1. Ti4CrN5 (R-3m), O substituting for N (site 3 of 3), 20% O: r²SCAN a 2.995 Å, unit-cell parameter c 36.53 Å, avg. dopant–NN distance (6 neighbors) 2.203 Å, change in cell volume per atom 0.989 %
2. CdSc₂Se₄ (I4₁/amd, No. 141), Mn_Sc defect, 1 out of 8: GGA-PBEsol a 7.878 Å, unit-cell parameter c 11.07 Å, avg. dopant–NN distance (6 neighbors) 2.564 Å, change in cell volume per atom -1.373 %
3. Sn₄AlAg₃Sr₂ (C222, No. 21): GGA-PBEsol a 6.336 Å, cell length b 6.354 Å, unit-cell parameter c 12.18 Å
4. zincblende aluminium antimonide: r²SCAN a 6.177 Å, mass density 4.191 g/cm³, mean nearest-neighbour (NN) spacing 2.675 Å, average distance d_avg from Sb to the 4 nearest atoms 2.675 Å [measured: a = 6.13 Å (single crystal, 300 K), density 4.26 g/cm³ (300 K)]
5. CaLa5S8 (I-4): r²SCAN a 8.727 Å, unit-cell parameter c 8.753 Å
6. alpha-aluminum(III) oxide (R-3c, No. 167), Pt_Al defect, 1 out of 16: r²SCAN a 4.802 Å, unit-cell parameter c 13.10 Å, avg. dopant–NN distance (6 neighbors) 2.086 Å, change in cell volume per atom 2.809 %
7. ZrTaIr2Si2 (P21/m): r²SCAN a 6.482 Å, cell length b 3.872 Å, unit-cell parameter c 7.324 Å
8. BiBa₂I (R-3m, No. 166), Ca_Ba defect, 1 out of 14: r²SCAN a 5.110 Å, unit-cell parameter c 24.89 Å, avg. dopant–NN distance (6 neighbors) 3.595 Å, change in cell volume per atom -1.233 %
9. Ga₅Mn₂Hf (C2/m, No. 12): r²SCAN a 5.563 Å, cell length b 5.561 Å, unit-cell parameter c 8.346 Å
10. HgCd₂Se₃ (Imm2, No. 44), Li_Hg defect, 1 out of 5: r²SCAN a 4.329 Å, cell length b 12.98 Å, unit-cell parameter c 6.098 Å, avg. dopant–NN distance (4 neighbors) 2.537 Å, change in cell volume per atom -1.756 %
11. CuH₃NCl (I2₁3, No. 199): r²SCAN a 8.362 Å [measured: a = 8.414 Å (146 K, diffraction)]
12. O1-nickel(IV) oxide, Ru_Ni defect, 1 out of 9: r2SCAN+D3(BJ) a 2.818 Å, unit-cell parameter c 4.334 Å, avg. dopant–NN distance (6 neighbors) 1.957 Å, change in cell volume per atom 2.249 %